First-principles data

orthorhombic Ir₃NiSi₂ (space group #69) / PBEsol / calculated VBM–CBM gap 0.00 eV
KInS (space group Cmcm) / PET-MAD-S 1.6 (machine-learned potential) / atomic volume 28.7 Å3/atom
orthorhombic vanadium hemicarbide (space group #62) / r2SCAN / ΔHf -0.61 eV atom⁻¹ [lab value: V2C (phase not stated): formation enthalpy = -147.5 kJ/mol (298 K)]
monoclinic Co₂NiCu₅ (space group #12) / PET-OMat-S (machine-learned potential) (remark: without LO-TO splitting) / highest-frequency Γ mode without LO–TO splitting 278 1/cm
LaAg3O4 (space group Pm-3n), on the lattice of LaCu3O4 / HSE06 / DOS near EF (about ±0.4 eV) 0.245 states/eV per atom
trigonal Sr₃HfFeRuO₉ (space group #156) / HSE06 / magnetic moment per atom 0.27 μ_B/atom
monoclinic Na₂LiCa₆N₃Se₃ (space group #12), +3% equibiaxial strain in (100) / HSE06 / calculated Eg (direct) 1.711 eV
La2YBiO4Te2 (space group Amm2) / r2SCAN / calculated VBM–CBM gap 1.44 eV
monoclinic TiMoSe₄ (space group #8) / optB88-vdW (remark: doubtful: it includes the strain energy of another functional's geometry) / ΔHf -0.79 eV atom⁻¹
Cs2AuBi (space group Cmcm) / MACE-MPA-0 (machine-learned potential) / atomic volume 45.8 Å3/atom
RbCaH3 (space group Pm-3m), +0.8% biaxial strain in the (001) plane / LDA / calculated Eg (direct) 2.927 eV
monoclinic Al₅Ga₃N₄As₄ (space group #8) / r2SCAN / atomic volume 16.6 Å3/atom
rhombohedral V₂CrMn₃ (space group #166) / HSE06 / calculated VBM–CBM gap 0.00 eV
rock-salt aluminium nitride, uniaxially strained by -3% along [110] / HSE06 / atomic volume 8.0 Å3/atom [lab value: unstrained AlN (P63mc): volume = 10.43 Å³/atom (diffraction)]
SnGa4S7 (space group Pc), +1% biaxial strain in the (001) plane / PBEsol / effective mass of electrons 0.34 m_e
tetragonal Cd₄Sb₂Se (space group #139) / PBEsol / DOS near EF (about ±0.2 eV) 0.480 states/eV per atom